Simulation summary

When orthorhombic HfGeO4 (Cmmm, orthorhombic) (+1% biaxial strain in the (001) plane) is calculated with vdW-DF-cx, the atomic volume is 11.1 Å³/atom. When unstrained HfGeO4 (I41/a) is measured, the volume is 10.34 Å³/atom (diffraction).

We ran MACE-MPA-0 (machine-learned potential) on tetragonal RbKNaTaSe4 (I-4, tetragonal) and found that its formation energy per atom is -1.09 eV atom⁻¹.